[MACE-MPA-0 (machine-learned potential)] AuNaClBr (R3m, No. 160): volume = 30.6 Å³/atom
[PBEsol] ZrHf2SiO8 (Imm2): volume = 11.3 Å³/atom
[PBE] cubic ZrOS, uniaxial [111] strain of +1.5%: volume = 15.9 Å³/atom [experiment: unstrained ZrOS (P213): volume 15.40 Å³/atom (diffraction)]
[LDA] zircon-type ScPO4 (I41/amd, No. 141), biaxial ε∥ = -0.5%, (001) plane: volume = 10.0 Å³/atom [experiment: unstrained ScPO4 (I41/amd): volume 10.43 Å³/atom (diffraction)]
[SevenNet-l3i5 (machine-learned potential)] KBrF6 (R-3, No. 148): volume = 15.7 Å³/atom
[RPBE] Al2InScO6 (R3, No. 146): volume = 10.5 Å³/atom
[PBE+D3(BJ)] B6N5As (Amm2, No. 38): volume = 10.1 Å³/atom
[rev-vdW-DF2] TaMo2ReS8 (Pmm2): volume = 17.8 Å³/atom
[LDA] ZnIn2P2I2 (R3m): volume = 28.6 Å³/atom
[PBEsol] AlGaAsSb (P3m1, No. 156): volume = 25.7 Å³/atom
[r²SCAN] BiLiGe2O6 (P4/mmm, No. 123): volume = 10.5 Å³/atom
[PBEsol] δ-Ni3Nb, biaxial ε∥ = -0.75%, (001) plane: volume = 11.8 Å³/atom [experiment: unstrained Ni3Nb (Pmmn): volume 12.44 Å³/atom (diffraction)]
[PBE+D3(BJ)] alpha-As, 2 GPa, relaxed from C2/m: volume = 20.3 Å³/atom [experiment: As (R-3m) at ambient pressure: volume 21.52 Å³/atom (299 K, diffraction)]
[PET-OMat-S+D3(BJ) (machine-learned potential)] ordered InTe0.5Se0.5 (Cm, No. 8): volume = 28.3 Å³/atom
[PET-MAD-S 1.6 (machine-learned potential)] rock-salt NbC (Fm-3m), +1.6% biaxial strain in the (001) plane: volume = 11.7 Å³/atom [experiment: unstrained NbC (Fm-3m): volume 11.16 Å³/atom (diffraction)]
[PET-MAD-S 1.6 (machine-learned potential)] NiCo3Si8 (Cmmm, No. 65), biaxial ε∥ = -1.6%, (001) plane: volume = 12.3 Å³/atom
[SevenNet-0 (machine-learned potential)] B2 CoAl (Pm-3m), at 20 GPa: volume = 10.7 Å³/atom
[PBE+D3(BJ)] ScAsSe2Te (R3m, No. 160): volume = 24.0 Å³/atom
[AM05] antiperovskite Sc3InB (Pm-3m): volume = 20.0 Å³/atom [experiment: volume 18.96 Å³/atom (diffraction)]
[PBE] Au2AgN (P4/mmm, No. 123), biaxial ε∥ = +0.5%, (001) plane: volume = 20.4 Å³/atom
[PET-OMat-S (machine-learned potential)] ilmenite (FeTiO3), biaxial ε∥ = +2%, (0001) plane: volume = 11.2 Å³/atom [experiment: unstrained FeTiO3 (R-3): volume 10.53 Å³/atom (diffraction)]
[Stillinger-Weber (force field)] ordered Hg0.5Zn0.5Se (P3m1, No. 156), uniaxial [0001] strain of -2%: volume = 25.0 Å³/atom
[PBEsol] ZrBaO2Se (P4/mmm, No. 123): volume = 19.3 Å³/atom
[Stillinger-Weber (force field)] ordered Cd0.5Zn0.5Te (P3m1, No. 156): volume = 31.0 Å³/atom
[PET-OMAD-S (machine-learned potential)] PbAu2P2 (Cmcm, No. 63): volume = 20.6 Å³/atom [experiment: volume 20.64 Å³/atom (diffraction)]
[PBE+U] Li2H2OS (Pm, No. 6): volume = 11.4 Å³/atom
[PBEsol] Ge (P63/mmc, No. 194): volume = 18.5 Å³/atom [experiment: Ge (Fd-3m): volume 22.63 Å³/atom (298 K, diffraction)]
[PBE] PbTiO2S (P4/mmm), at 5 GPa: volume = 15.1 Å³/atom
[PET-OMAD-S (machine-learned potential)] tetragonal Pt2Si, biaxial ε∥ = -1%, (001) plane: volume = 15.2 Å³/atom [experiment: unstrained Pt2Si (I4/mmm): volume 15.49 Å³/atom (diffraction)]
[PBEsol] SbB2P3 (Cmcm, No. 63): volume = 18.8 Å³/atom
[PBE] In4Te3 (R-3m, No. 166): volume = 32.0 Å³/atom [experiment: In4Te3 (Pnnm): volume 31.62 Å³/atom (diffraction)]
[rev-vdW-DF2] Sb2SeTe2 (R3m): volume = 30.6 Å³/atom [experiment: Sb2SeTe2 (R-3m): volume 30.32 Å³/atom (302 K, diffraction)]